[r²SCAN] intermetallic Pt4Ga3 in P4/mmm: net spin moment = 0.0 μB per atom
[HSE] Li2AgGeO4 in P4/nmm: Eg^HSE06 = 1.16 eV
[r2SCAN+U] sodium silver iron oxide (NaAgFe2O4) in P21: density = 4.63 g/cm3, ΔE vs. competing phases = 40 meV atom⁻¹
[HSE] cesium lutetium iodide (CsLuI4) in I-4: calculated energy band gap = 4.6 eV
[r²SCAN] Li2BeTeBr2 in R3m: net spin moment = 0.0 μB per atom
[GGA-PBEsol] ThTc2Ru2B4 in P42: cell volume per atom = 13 Å³/atom
[r²SCAN] cobalt gallium germanide (Co7Ga6Ge2) in R-3m: maximum local magnetic moment = 0.83 μB, magnetization = 0.25 T, abs((N_↑ − N_↓)/(N_↑ + N_↓)) at EF = 51 %, energy of the lowest non-ferromagnetic order relative to the ferromagnetic state = 27 meV per magnetic atom
[GGA-PBE] lithium strontium phosphide (LiSrP) in P63/mmc: cell volume per atom = 22 Å³/atom
[GGA-PBE] intermetallic NbFe3Co4 in Im-3m: maximum local magnetic moment = 2.76 μB, magnetization = 1.62 T, abs((N_↑ − N_↓)/(N_↑ + N_↓)) at EF = 67 %, energy of the lowest non-ferromagnetic order relative to the ferromagnetic state = 116 meV per magnetic atom
[r²SCAN] intermetallic LiLuIn in P63/mmc: elastic shear modulus = 34 GPa, Young's modulus = 83 GPa
[r²SCAN] potassium beryllium iridium oxide (K2Be2Ir2O9) in P-3m1: maximum local magnetic moment = 0.77 μB, magnetization = 0.00 T
[r2SCAN+rVV10] NaIO3 in R3c: cell volume per atom = 15 Å³/atom; vs observed: NaIO3 (Pna21): volume = 14.94 Å³/atom (diffraction)
[PBEsol+DMFT at 600 K] barium iron ruthenium oxide (Ba2FeRuO6) in Fm-3m, double counting: following, kelvin: 600: relative spectral weight of the magnetic ions at the poorer edge of that gap = 33 %
[r²SCAN] ytterbium tin oxide (Yb4Sn2O) in I4/mmm: cell volume per atom = 25 Å³/atom
[r²SCAN] AlTaO4 in C2/m: bulk modulus = 202 GPa
[r²SCAN] MgS in F-43m: ε∞ (r2SCAN) = 3.76; vs observed: MgS (rock-salt, Fm-3m): electronic permittivity = 5.11
[GGA-PBE] intermetallic YAl2 in Fd-3m: E_f = -0.5 eV atom⁻¹; vs observed: formation enthalpy = -151 kJ/mol (298 K)
[r²SCAN] TlBe2(BO3)F2 in R32: E_f = -2.8 eV atom⁻¹
[r2SCAN+rVV10] CoO2 in R-3m: net spin moment = 0.0 μB per atom
[r²SCAN] niobium manganese carbide (Nb3Mn3C) in I41md: net spin moment = 0.3 μB per atom
[r2SCAN+U] FeVO(AsO4) in C2/c: maximum local magnetic moment = 3.48 μB, magnetization = 0.24 T, energy of the lowest non-ferromagnetic order relative to the ferromagnetic state = -3 meV per magnetic atom
[r²SCAN] ThFe2CAs in Cmcm: calculated energy band gap = 0.0 eV
[HSEsol] potassium sodium zinc antimonide (KNa2Zn3Sb3) in P-6m2: E_f = -0.4 eV atom⁻¹
[GGA-PBE] Er3Pd2ZnAl3 in P-62m: cell volume per atom = 20 Å³/atom
[HSE] cesium phosphide (Cs3P7) in P41: calculated lowest direct bandgap = 3.05 eV, density = 2.87 g/cm3, ΔE vs. competing phases = 22 meV atom⁻¹
[r²SCAN] LuSi in Pnma: E_f = -0.8 eV atom⁻¹
[HSE] potassium vanadium oxide (KVO3) in C2/c: calculated lowest direct bandgap = 4.31 eV; vs observed: KVO3 (Pbcm): band gap = 3.1 eV (powder, 295 K, diffuse reflectance)
[GGA-PBE] Sm2MgGe2 in P4/mbm: E_f = -0.8 eV atom⁻¹
[r²SCAN] vanadium iron phosphide (VFe2P) in I4/mmm: maximum local magnetic moment = 1.47 μB, magnetization = 0.00 T, abs((N_↑ − N_↓)/(N_↑ + N_↓)) at EF = 0.0 %, energy of the lowest non-ferromagnetic order relative to the ferromagnetic state = -13 meV per magnetic atom
[r²SCAN] intermetallic Ti2Cu5In in P4/mmm: maximum local magnetic moment = 0.57 μB, magnetization = 0.20 T, abs((N_↑ − N_↓)/(N_↑ + N_↓)) at EF = 22 %, energy of the lowest non-ferromagnetic order relative to the ferromagnetic state = 11.4 meV per magnetic atom
[r²SCAN] Cs5CoCl4F4 in Cmmm: cell volume per atom = 30 Å³/atom
[r²SCAN] promethium iridium phosphide (PmIr2P2) in P3121: E_f = -1.1 eV atom⁻¹